Computed values

At the PET-OMAD-S (machine-learned potential) level, AgCs3Br4 [Pm-3m, no. 221] shows a shear modulus (Hill average) of 6.26 GPa, a Young's modulus (Hill average) of 16.61 GPa, a highest zone-centre vibration of the computed cell of 108.0 cm⁻¹, a Poisson's ratio (Hill average) of 0.327, a longitudinal speed of sound in a polycrystal of 2.412 km/s and a transverse speed of sound in a polycrystal of 1.223 km/s.

At the LC-ωPBE level, PdZrSr2O6 [Fm-3m, no. 225] shows a volume of 13 Å³ per atom.

According to EAM (force field), D022 TaAl3 [I4/mmm] (-1.5% biaxial strain in the (100) plane) has a lowest optical phonon at the zone centre (negative if imaginary) of 115.2 cm⁻¹.

According to SCAN+rVV10, RbKBaSrI6 [R3] has a volume of 50 Å³ per atom.

At the DFT-HSE06 level, ZnPt2Hf [P4/mmm, no. 123] shows a computed band gap of 0.0 eV.

According to mBEEF, TaLaSi [P4/nmm, no. 129] has a volume of 23 Å³ per atom.

At the DFT-r2SCAN level, AlRu [P42/mmc, no. 131] shows a computed band gap of 0.0 eV. As measured, AlRu (Pm-3m) has a band gap of 0 eV (metallic, no gap).

According to PET-OMAD-S (machine-learned potential), ordered In0.5Al0.5As0.5Sb0.5 [Pmmn, no. 59] (remark: doubtful: it relaxed to a cell whose proportions differ from the given one's by over 8%) has a volume of 22 Å³ per atom.

At the PET-OMat-S (machine-learned potential) level, Sn2CdCuSb4 [I-4, no. 82] shows a lowest optical phonon at the zone centre (negative if imaginary) of 35.34 cm⁻¹.

At the DFT-r2SCAN level, InZnTlCl6 [P312, no. 149] (remark: without LO-TO splitting) shows a highest zone-center phonon frequency of 277 cm⁻¹.

According to DFT-HSE06, TiSi2C3 [Imm2, no. 44] (remark: without LO-TO splitting) has a highest zone-center phonon frequency of 812 cm⁻¹.

At the DFT-HSE06 level, SrBaSeSO8 [P3m1, no. 156] shows a computed band gap of 6.2 eV.

According to r2SCAN+D3(BJ), BaMgZnGa2 [I-4m2] (+1% uniaxial strain along [110]) has a density of states within about 0.2 eV of the Fermi level of 0.413 states/eV per atom, an energy relative to the unstrained cell of 0.561 meV/atom and a uniaxial stress, positive in tension of 0.734 GPa.

According to DFT-r2SCAN, TaPt2Ni [I4/mmm] has a density of states within about 0.2 eV of the Fermi level of 0.402 states/eV per atom, a mean Fermi velocity of 5.047 10⁵ m/s, a Drude plasma energy (mean over directions) of 4.588 eV, a Drude plasma energy (in the basal plane) of 4.375 eV, a Drude plasma energy (along c) of 4.986 eV and a resistivity times mean free path, ρλ (mean over directions) of 13.24 10⁻¹⁶ Ω m².

According to DFT-PBEsol, Y3PdAg2 [P4/mmm] has an elastic constant C33 of 116.1 GPa, an elastic constant C44 of 34.98 GPa, a Drude plasma energy (mean over directions) of 5.066 eV, a Drude plasma energy (in the basal plane) of 5.189 eV, a Drude plasma energy (along c) of 4.809 eV and a resistivity times mean free path, ρλ (mean over directions) of 11.15 10⁻¹⁶ Ω m².

At the DFT (LDA) level, Pb4SnSe2Te3 [R3m] (remark: doubtful: the gap is so narrow that the bands may be inverted) shows a mean electron effective mass of 0.11 electron masses.